DFT results

tetragonal ordered Sc₀.₂₅Ga₀.₂₅Al₀.₅N (#111), ε_[001] = -3%, uniaxial
functional: DD-r²SCANH
calculated band-gap energy: 4.83 eV

monoclinic ordered Hf₀.₅Ti₀.₅MoN (#6)
functional: PBEsol
bulk resistivity at room temperature: 26.5 μΩ·cm

Ti4InSiC2 (P-6m2)
functional: r²SCAN
volume: 13.9 A^3/atom

trigonal MoTa₂Se₄Te₂ (#156)
functional: r²SCAN+rVV10
formation enthalpy: -0.71 eV per atom

tetragonal AlZn₂Y₃ (#123)
functional: r²SCAN
crystal density: 5.127 g/cc
average distance from each atom to its closest neighbor: 3.091 angstrom
a: 3.559 angstrom
c lattice constant: 10.85 angstrom
average nearest-neighbor distance at the 8-coordinate Al site: 3.132 angstrom

triclinic ordered Cs₀.₇₅K₀.₂₅HO (#1)
functional: r²SCAN
volume: 17.6 A^3/atom

trigonal ZnAt₂ (#164)
functional: r²SCAN+D3(BJ)
m_e*: 0.38 m_0

tetragonal AgRuScY (#99)
functional: HSE06
calculated band-gap energy: 0.00 eV

tetragonal AlHg₃La (#107)
functional: r²SCAN
remark: without LO-TO splitting
highest Γ-point phonon frequency: 295 1/cm

monoclinic Al₂SSe₂ (#9)
functional: PBEsol
volume: 23.6 A^3/atom

GaAs
functional: r²SCAN
volume: 22.8 A^3/atom
observed: volume = 22.59 Å³/atom (diffraction)

rhombohedral AlScSb₂S₆ (#160)
functional: rVV10
harmonic mean of the directional hole effective masses: 0.828 m_0

rhombohedral ordered Ga₀.₅Al₀.₅N (#166), ε_[0001] = +0.75%, uniaxial
functional: MACE-MPA-0 (machine-learned potential)
volume: 9.1 A^3/atom

Au2In2Sb (P-3m1)
functional: PBEsol
volume: 23.5 A^3/atom

tetragonal PtWV₆ (#139)
functional: MACE-MPA-0 (machine-learned potential)
second-order elastic constant C44: 75.34 GPa
polycrystalline Poisson's ratio ν (Hill average): 0.351
v_L (polycrystal): 5.816 km/s
transverse sound velocity v_t of the polycrystalline aggregate: 2.789 km/s
Debye temperature from elastic constants: 387.6 K

tetragonal SnCdZn₂Pd₄ (#123)
functional: LDA
density of electronic states g(E) within roughly 0.2 eV on either side of the Fermi level: 0.394 states/eV per atom

monoclinic ordered Sn₀.₅Ge₀.₅Se (#8)
functional: optPBE-vdW
volume: 32.3 A^3/atom

monoclinic ordered TiTe₂.₅Se₀.₅ (#6)
functional: r²SCAN+D3(BJ)
crystal density: 6.497 g/cc
average distance from each atom to its closest neighbor: 2.730 angstrom
a: 5.746 angstrom
unit-cell parameter b: 3.705 angstrom
c lattice constant: 9.911 angstrom
conventional-cell β: 100.2 deg

cubic InPdPtSc (#216)
functional: r²SCAN
a: 6.535 angstrom
crystal density: 10.98 g/cc
average distance from each atom to its closest neighbor: 2.830 angstrom

Sc2InO (R-3m)
functional: PBEsol
directionally averaged resistivity–mean free path product: 19.54 10⁻¹⁶ Ω m²
in-plane ρ_0 × λ (⊥ c): 14.41 10⁻¹⁶ Ω m²
ρ_0λ along c: 67.62 10⁻¹⁶ Ω m²
polycrystalline Poisson's ratio ν (Hill average): 0.227
v_L (polycrystal): 6.057 km/s
transverse sound velocity v_t of the polycrystalline aggregate: 3.600 km/s

trigonal Al₂InBSb₄ (#156)
functional: optB88-vdW
density of electronic states g(E) within roughly 0.2 eV on either side of the Fermi level: 0.096 states/eV per atom

cubic InNiRuSc (#216)
functional: LDA
bulk modulus K: 171 GPa

SrCrF6 (R-3m)
functional: PBEsol
total magnetic moment per atom: 0.25 μ_B/atom

cubic In₂AuPd (#225)
functional: PBEsol
minimum optical phonon frequency ω_min at the Γ point (imaginary modes negative): 74.99 1/cm